{"compound": "monoclinic InAu2Bi", "space_group": "Pm", "system": "under an applied pressure of 8 GPa", "method": "DFT (PBEsol)", "cell length a [Å]": 3.802, "unit-cell edge length b [Å]": 4.132, "unit cell dimension c [Å]": 5.596, "calculated density [g cm⁻³]": 14.39, "average nearest-neighbor distance [Å]": 2.798, "minimum first-shell distance around Au [Å]": 2.786}
{"compound": "orthorhombic MgCuAl", "space_group": "Imma", "system": "under an applied pressure of 10 GPa", "method": "r2SCAN meta-GGA", "cell length a [Å]": 4.965, "unit-cell edge length b [Å]": 5.045, "unit cell dimension c [Å]": 6.807, "calculated density [g cm⁻³]": 4.473, "average nearest-neighbor distance [Å]": 2.571, "minimum first-shell distance around Al [Å]": 2.455}
{"compound": "monoclinic Sn3O4", "space_group": "P21/c", "method": "r2SCAN+rVV10", "cell length a [Å]": 8.146, "unit-cell edge length b [Å]": 4.844, "unit cell dimension c [Å]": 5.751, "calculated density [g cm⁻³]": 6.172, "average nearest-neighbor distance [Å]": 2.065, "conventional unit-cell parameter β [°]": 94.88}
{"compound": "Be2Ge2PAs3", "space_group": "C2", "method": "r2SCAN meta-GGA", "cell length a [Å]": 11.99, "unit-cell edge length b [Å]": 5.350, "unit cell dimension c [Å]": 5.342, "calculated density [g cm⁻³]": 4.537, "average nearest-neighbor distance [Å]": 2.249, "conventional unit-cell parameter β [°]": 116.4}
{"compound": "orthorhombic NbPt2", "space_group": "Immm", "system": "+1.6% (001) biaxial strain", "measured": "NbPt2 (Immm): a = 2.801, b = 3.951, c = 8.459 Å (diffraction, on the paper's own axes)", "method": "r2SCAN meta-GGA", "cell length a [Å]": 2.852, "unit-cell edge length b [Å]": 4.034, "unit cell dimension c [Å]": 8.417, "calculated density [g cm⁻³]": 16.57, "average nearest-neighbor distance [Å]": 2.794, "minimum first-shell distance around Nb [Å]": 2.818}
{"compound": "CuAl2-type FeGe2", "measured": "a = 5.911, c = 4.951 Å (CuAl2 type), density = 7.7 g/cm³ (tetragonal)", "method": "r2SCAN meta-GGA", "cell length a [Å]": 5.928, "unit cell dimension c [Å]": 4.909, "calculated density [g cm⁻³]": 7.745, "average nearest-neighbor distance [Å]": 2.523, "minimum first-shell distance around Fe [Å]": 2.454, "longest Fe bond length in the first coordination shell [Å]": 2.557}
{"compound": "tetragonal Ta2Co", "space_group": "I4/mcm", "system": "-2% (001) biaxial strain", "measured": "unstrained Ta2Co (I4/mcm): a = 6.116, c = 4.969 Å (diffraction)", "method": "r2SCAN meta-GGA", "cell length a [Å]": 5.957, "unit cell dimension c [Å]": 5.042, "calculated density [g cm⁻³]": 15.62, "average nearest-neighbor distance [Å]": 2.551, "minimum first-shell distance around Co [Å]": 2.521, "longest Co bond length in the first coordination shell [Å]": 2.565}
{"compound": "cubic SrMg5", "space_group": "F-43m", "method": "DFT (PBEsol)", "cell length a [Å]": 8.631, "calculated density [g cm⁻³]": 2.161, "average nearest-neighbor distance [Å]": 3.220}
{"compound": "orthorhombic MgGa2SnN4", "space_group": "Pmm2", "method": "r2SCAN meta-GGA", "cell length a [Å]": 3.294, "unit-cell edge length b [Å]": 6.601, "unit cell dimension c [Å]": 4.667, "calculated density [g cm⁻³]": 5.539, "average nearest-neighbor distance [Å]": 1.973}
{"compound": "orthorhombic GeO2", "space_group": "Ama2", "measured": "GeO2 (rutile, P42/mnm): density = 6.2777 g/cm³ (298 K, X-ray density)", "method": "HSE06 hybrid DFT", "cell length a [Å]": 8.648, "unit-cell edge length b [Å]": 9.063, "unit cell dimension c [Å]": 5.138, "calculated density [g cm⁻³]": 3.451, "average nearest-neighbor distance [Å]": 1.738}
{"compound": "orthorhombic GeSi9C2", "space_group": "Pmm2", "system": "+1.6% uniaxial strain parallel to [100]", "method": "r2SCAN meta-GGA", "cell length a [Å]": 3.661, "unit-cell edge length b [Å]": 3.597, "unit cell dimension c [Å]": 15.21, "calculated density [g cm⁻³]": 2.897, "average nearest-neighbor distance [Å]": 2.193, "minimum first-shell distance around C [Å]": 2.012}
{"compound": "cubic Li2O", "space_group": "Fm-3m", "measured": "a = 4.62 Å (fluorite, X-ray diffraction), density = 2.013 g/cm³ (given as specific gravity)", "method": "r2SCAN meta-GGA", "cell length a [Å]": 4.573, "calculated density [g cm⁻³]": 2.075, "average nearest-neighbor distance [Å]": 1.980}
{"compound": "triclinic Se5S3", "space_group": "P1", "method": "HSE06+D3", "cell length a [Å]": 5.557, "unit-cell edge length b [Å]": 7.174, "unit cell dimension c [Å]": 7.143, "calculated density [g cm⁻³]": 3.365, "average nearest-neighbor distance [Å]": 2.164, "minimum first-shell distance around S [Å]": 2.139}
{"compound": "cubic BaSi2", "space_group": "P4332", "measured": "a = 6.715 Å (SrSi2 type); BaSi2 (orthorhombic BaSi2 type, Pnma): density = 3.68 g/cm³", "method": "r2SCAN meta-GGA", "cell length a [Å]": 6.736, "calculated density [g cm⁻³]": 4.205, "average nearest-neighbor distance [Å]": 2.765, "mean nearest-neighbour (NN) distance of barium for a coordination number of 8 [Å]": 3.400}
{"compound": "orthorhombic GaAl3PAs3", "space_group": "Amm2", "system": "-1.5% (001) biaxial strain", "method": "r2SCAN meta-GGA", "cell length a [Å]": 3.917, "unit-cell edge length b [Å]": 7.832, "unit cell dimension c [Å]": 11.40, "calculated density [g cm⁻³]": 3.861, "average nearest-neighbor distance [Å]": 2.402, "minimum first-shell distance around As [Å]": 2.422}
{"compound": "BaMgZnGa2", "space_group": "I-4m2", "system": "+1% uniaxial strain along [110]", "method": "r2SCAN meta-GGA", "cell length a [Å]": 4.598, "unit cell dimension c [Å]": 11.28, "calculated density [g cm⁻³]": 5.106, "average nearest-neighbor distance [Å]": 2.845, "minimum first-shell distance around Ga [Å]": 2.618, "longest Ga bond length in the first coordination shell [Å]": 2.751}
{"compound": "tetragonal Al2AsSb", "space_group": "P-4m2", "method": "r2SCAN meta-GGA", "cell length a [Å]": 4.192, "unit cell dimension c [Å]": 5.936, "calculated density [g cm⁻³]": 3.990, "average nearest-neighbor distance [Å]": 2.537, "minimum first-shell distance around Sb [Å]": 2.636, "longest Sb bond length in the first coordination shell [Å]": 2.636}
{"compound": "monoclinic TiPt", "space_group": "P21/m", "method": "DFT (PBEsol)", "cell length a [Å]": 2.750, "unit-cell edge length b [Å]": 4.555, "unit cell dimension c [Å]": 4.842, "calculated density [g cm⁻³]": 13.33, "average nearest-neighbor distance [Å]": 2.677, "conventional unit-cell parameter β [°]": 93.28}
{"compound": "Rb2YScSe4", "space_group": "P2/m", "method": "HSE06 hybrid DFT", "cell length a [Å]": 7.143, "unit-cell edge length b [Å]": 4.124, "unit cell dimension c [Å]": 8.274, "calculated density [g cm⁻³]": 4.415, "average nearest-neighbor distance [Å]": 2.943, "conventional unit-cell parameter β [°]": 106.7}
{"compound": "hexagonal YSH", "space_group": "P-6m2", "system": "+1.6% (11-20) biaxial strain", "method": "r2SCAN meta-GGA", "cell length a [Å]": 3.782, "unit cell dimension c [Å]": 3.807, "calculated density [g cm⁻³]": 4.344, "average nearest-neighbor distance [Å]": 2.401, "minimum first-shell distance around S [Å]": 2.877, "longest S bond length in the first coordination shell [Å]": 2.910}
{"compound": "AlGa2PAs2", "space_group": "I-4m2", "method": "r2SCAN meta-GGA", "cell length a [Å]": 3.959, "unit cell dimension c [Å]": 16.80, "calculated density [g cm⁻³]": 4.381, "average nearest-neighbor distance [Å]": 2.414, "minimum first-shell distance around P [Å]": 2.386, "longest P bond length in the first coordination shell [Å]": 2.386}
{"compound": "orthorhombic LaNiO3", "space_group": "Imma", "measured": "LaNiO3 (rhombohedral, R-3c): density = 7.219 g/cm³", "method": "r2SCAN meta-GGA", "cell length a [Å]": 5.380, "unit-cell edge length b [Å]": 7.576, "unit cell dimension c [Å]": 5.453, "calculated density [g cm⁻³]": 7.340, "average nearest-neighbor distance [Å]": 2.026, "minimum first-shell distance around Ni [Å]": 1.915}
{"compound": "hexagonal W3MoN4", "space_group": "P-6m2", "method": "r2SCAN meta-GGA", "cell length a [Å]": 5.710, "unit cell dimension c [Å]": 2.881, "calculated density [g cm⁻³]": 14.37, "average nearest-neighbor distance [Å]": 2.179}
{"compound": "monoclinic HfZrS4", "space_group": "P2/m", "system": "-1.6% (001) biaxial strain", "method": "r2SCAN+D3(BJ)", "cell length a [Å]": 5.757, "unit-cell edge length b [Å]": 3.587, "unit cell dimension c [Å]": 6.339, "calculated density [g cm⁻³]": 5.048, "average nearest-neighbor distance [Å]": 2.533, "minimum first-shell distance around S [Å]": 2.526}